compound & symmetry & case & lab value & functional & volume [Å³ per atom] \\
\hline
YbSnWO$_{6}$ & No. 99 & at 9 gigapascals & - & DFT (r2SCAN) & 12.8 \\
CoNi$_{4}$Si$_{10}$ & No. 12 & biaxial ε$_{∥}$ = +1%, (001) plane & - & DFT (PBE) & 13.4 \\
ruthenium disulphide & No. 136 & - & RuS2 (Pa-3): volume = 14.72 Å³/atom (diffraction) & DFT (PBEsol) & 16.9 \\
Zr$_{4}$CN$_{3}$ & No. 65 & [001] axis strained uniaxially by +2% & - & PET-OMAD-S (machine-learned potential) & 12.1 \\
NaMgP & No. 186 & biaxial ε$_{∥}$ = +1.5%, (0001) plane & - & DFT-LDA & 24.1 \\
HfZrTi2O8 & Pmm2 & - & - & SevenNet-l3i5 (machine-learned potential) & 10.3 \\
NaLaTa$_{2}$O$_{7}$ & No. 123 & - & - & DFT (PBEsol) & 14.8 \\
Pd2AuIn & Fm-3m & - & - & PET-OMat-S (machine-learned potential) & 17.2 \\
TiMoSi2 & Pmm2 & - & - & PET-OMat-S (machine-learned potential) & 14.6 \\
ordered Ge$_{0.375}$Si$_{0.625}$ & No. 38 & [010] axis strained uniaxially by -2.4% & - & Tersoff (force field) & 20.7 \\
PbTi$_{2}$SiO$_{8}$ & No. 156 & at 1 gigapascals & - & DFT-LDA & 23.1 \\
LaGa2 & P6/mmm & -1.5% biaxial strain in the (0001) plane & unstrained LaGa2 (P6/mmm): volume = 23.79 Å³/atom (diffraction) & DFT (PBEsol) & 22.8 \\
BaPbZr$_{2}$O$_{6}$ & No. 25 & biaxial ε$_{∥}$ = +3%, (010) plane & - & PET-OMat-S+D3(BJ) (machine-learned potential) & 15.4 \\
PtRuGeSi & No. 26 & - & - & MACE-MPA-0 (machine-learned potential) & 15.2 \\
TaGe & No. 216 & - & - & DFT (r2SCAN) & 24.6 \\
YScAl$_{2}$O$_{6}$ & No. 164 & - & - & DFT (r2SCAN) & 11.1 \\